MoPt9 (P-6m2, No. 187) by r²SCAN+SOC (remark: doubtful: it includes the strain energy of another functional's geometry) → heat of formation -0.02 eV atom⁻¹
layered hexagonal scandium mononitride, started as wurtzite by PET-OMAD-S (machine-learned potential) → incompressibility 163 GPa [measured: ScN (Fm-3m): bulk modulus = 221 GPa (powder, synchrotron XRD in a diamond anvil cell to 53.9 GPa)]
Ge2SbScTe5 (P3m1, No. 156) by HSE06 → calculated band gap 0.62 eV
GaN3P2 (Cmcm, No. 63) by LDA → average DOS within approximately ±0.4 eV of the Fermi level 0.277 states/eV per atom
B4Fe2MnNi (Pm, No. 6) by MACE-MPA-0 (machine-learned potential) (remark: without LO-TO splitting) → highest Γ-point phonon frequency 706 cm-1
CHf5P4 (R-3m, No. 166) by GGA-PBEsol → crystallographic density Dx 10.47 g/cc, average nearest-neighbour interatomic distance 2.509 angstrom, a-axis length 3.547 angstrom, cell parameter along the c axis 44.91 angstrom, average P-site bond length (6 nearest neighbors) 2.582 angstrom
InN3Sc2 (Immm, No. 71) by GGA-PBE → a-axis length 3.253 angstrom, lattice parameter b 4.588 angstrom, cell parameter along the c axis 9.687 angstrom, crystallographic density Dx 5.667 g/cc, average nearest-neighbour interatomic distance 2.248 angstrom, minimum distance from Sc to its nearest neighbors 2.225 angstrom
AlCdS4Sb (I-4, No. 82), at 3 GPa by GGA-PBE → volume per atom 23.7 Å^3/atom
SrCd (Pm-3m) by r²SCAN → average DOS within approximately ±0.2 eV of the Fermi level 0.686 states/eV per atom, mean Fermi velocity ⟨vF⟩ 6.313 10⁵ m/s
ordered Hg0.5Zn0.5SnO3 (R3, No. 146), +2.4% biaxial strain in the (0001) plane by GGA-PBE → strain perpendicular to the (0001) plane -2.069 %
CrRb4S4 (P-43m, No. 215) by GGA-PBEsol → hole effective mass mh* harmonically averaged over directions 2.564 m_e, largest local magnetic moment (spin contribution) 1.690 μB
AsBiIn3P (Pm, No. 6) by PW91 → volume per atom 32.0 Å^3/atom
BaFeO3 (Pm-3m, No. 221), +1.5% shear strain between [001] and [110] by LDA → average DOS within approximately ±0.2 eV of the Fermi level 0.243 states/eV per atom, spin polarization near the Fermi level -28.67 %, largest local magnetic moment (spin contribution) 2.694 μB, E_strain 1.051 meV per atom, shear stress τ 1.943 GPa
ST12 carbon by RPBE → total energy with respect to the diamond structure 885.1 meV per atom
zinc-blende Si0.5Ge0.5 (F-43m, No. 216) by HSE06 → calculated minimum direct energy gap 2.236 eV
TaSi2 (tantalum disilicide) (I4/mmm, No. 139) by r²SCAN+rVV10 → elastic stiffness c13 108.0 GPa, elastic stiffness c33 451.1 GPa, elastic stiffness c44 203.2 GPa, Poisson's ratio (Hill) 0.183, longitudinal wave velocity of the polycrystalline aggregate 6.655 km/s, polycrystalline shear wave velocity 4.146 km/s [measured: TaSi2 (P6222): Poisson's ratio = 0.19 (295 K, resonant ultrasound)]